Calculated properties

crystal; symmetry; system; experiment; theory; remark; result
boron nitride; -; (110) surface slab, thickness ≈ 8 Å, In substituted for the outermost B; -; DFT-PBEsol; -; density of states within about 0.2 eV of the Fermi level 0.261 states/eV per atom
BaCdAsF; P4/nmm, tetragonal; (1 0 0) slab, thickness t = 4.4 Å; -; PBE0@PBE; -; calculated smallest direct gap 2.102 eV
hexagonal close-packed nickel; -; (0001) slab, thickness t = 10.0 Å; Ni (Fm-3m): mean surface energy = 1.94 J/m² (at melting point, in vacuum, zero creep); DFT-PBEsol; -; surface energy 2.2 J/m2
AgAl; P-6m2, hexagonal; -; AgAl (R-3m): volume = 17.18 Å³/atom (diffraction); EAM (force field); doubtful: it relaxed to a cell whose proportions differ from the given one's by over 8%; volume 17 Å³/atom
Hf2S3Se; P3m1, trigonal; -; -; PBE+D3(BJ); -; "calculated widest gap near the Fermi level 0.538 eV; calculated gap between filled and empty levels 0.538 eV"
AlNbAs2Br2; Pm, monoclinic; 2D sheet, 2-layer slab; -; MS2; doubtful; electron affinity 5.3 eV
MoCrAl; I4mm, tetragonal; (1 1 0) slab, thickness t = 4.4 Å; -; DFT-PBE; doubtful; calculated band gap 0.0 eV
Sn2GeS2Se4; -; As substituting for Se (site 1 of 4) in a sheet, 12.5% As; -; DFT-HSE06; doubtful: the k-mesh, or the interpolation on it, may be too coarse; calculated widest gap near the Fermi level 0.435 eV
SnSi3Ge4; Pm, monoclinic; neutral Ge vacancy (VGe) (next to 3 Ge and 1 Si), supercell size: 32 atoms, reference: pure elements; -; PET-OMat-S (machine-learned potential); -; formation energy 1.0 eV
CuPt; P4/mmm, tetragonal; -; -; PET-OMat-S (machine-learned potential); doubtful: the cell and its end members may not have kept one structure; energy of mixing from Pt and Cu in the Fm-3m structure -129.3 meV/atom
In3Ga4AlP8; Pm, monoclinic; substitutional Si on the Ga site (SiGa) (site 2 of 4), 1 in every 8 substituted; -; SevenNet-0 (machine-learned potential); -; substitution energy 0.6 eV
InGaAl2Sb4; Cm, monoclinic; substitutional Te on the Sb site (TeSb) (next to 3 Al and 1 In), 12.5% Te doping; -; DFT-PBEsol; -; "calculated widest gap near the Fermi level 0.299 eV; calculated gap between filled and empty levels 0.000 eV"
ditantalum pentoxide; Pbam, orthorhombic; neutral interstitial Cu atom (Cu_i), 28 atoms/cell; -; DFT-PBEsol; -; largest shift of a host atom 0.111 Å
WMo2Si6; C222, orthorhombic; neutral Mo vacancy (VMo), 36 atoms/cell; -; rSCAN; -; calculated gap between filled and empty levels 0.000 eV
ScGa2Al3N6; Cm, monoclinic; -; -; DFT-PBEsol; -; bulk modulus 184 GPa
TaNb5N6; P-62m, hexagonal; -; -; DFT-r2SCAN; -; calculated band gap 0.0 eV